Calculated properties

[SevenNet-0 (machine-learned potential)] PbGe₅ (space group Imm2, orthorhombic): incompressibility = 44 GPa
[GGA-PBEsol] PbAg2Se2 (space group P-3m1) (remark: without LO-TO splitting): top zone-centre optical mode = 165 cm⁻¹
[HSE06] Mg₂HgBe₂S₅ (space group I4̄m2, tetragonal), P = 1.5 GPa: calculated band gap = 3.16 eV
[r²SCAN] ScTe (space group P63/mmc), +1.6% biaxial strain in the (0001) plane: unit-cell parameter a = 4.197 Å, cell length c = 13.53 Å, mass per unit volume = 5.553 g/cm^3, mean nearest-neighbor separation = 2.933 Å, minimum first-shell distance around Te = 2.910 Å, distance from Te to its farthest first-shell neighbor = 3.001 Å [experiment: unstrained ScTe (P63/mmc): a = 4.097, c = 13.602 Å (293 K, diffraction); unstrained ScTe (hexagonal, P63/mmc): density 5.65 g/cm³ (298 K)]
[rev-vdW-DF2] TiAgSn (space group F4̄3m, cubic) (remark: not the ground state): net magnetic moment μ = 0.20 Bohr magnetons per atom
[r²SCAN-L] Zr₄B₂SnGe (space group P6̄m2, hexagonal): average volume per atom = 18.6 Å3/atom
[PET-OMat-S (machine-learned potential)] Ba₂ZnCuP₂ (space group P6̄m2, hexagonal): elastic modulus C44 = 31.56 GPa, νH = 0.256, polycrystalline longitudinal sound velocity = 4.246 km s⁻¹, S-wave velocity of the polycrystalline material = 2.430 km s⁻¹, Debye temperature from elastic constants = 276.7 K
[HSE06] ScRh₃ (space group P6₃/mmc, hexagonal): average volume per atom = 14.7 Å3/atom [experiment: ScRh3 (Pm-3m): volume 14.81 Å³/atom (diffraction)]
[GGA-PBEsol] HfTiRuPtSb₂ (space group Cc, monoclinic), uniaxially strained by +1.6% along [010]: average volume per atom = 20.0 Å3/atom
[SG4] ordered Zr₀.₅Ti₀.₅Si (space group Amm2, orthorhombic): average volume per atom = 16.0 Å3/atom
[HSE06+D3] YPSe4 (space group P-1), at 0.5 GPa: average volume per atom = 26.8 Å3/atom
[PET-OMAD-S+D3(BJ) (machine-learned potential)] Ba₃As₂Sb (space group P6̄2m, hexagonal): lowest optical phonon frequency at Γ (imaginary shown as negative) = 51.05 cm⁻¹, Tr(κL)/3 at 300 K = 1.458 W/m·K, 300 K lattice thermal conductivity (LTC) transverse to the c axis = 1.511 W/m·K, κL along the c axis at 300 K = 1.350 W/m·K, average κL at 300 K (isotopically pure) = 1.460 W/m·K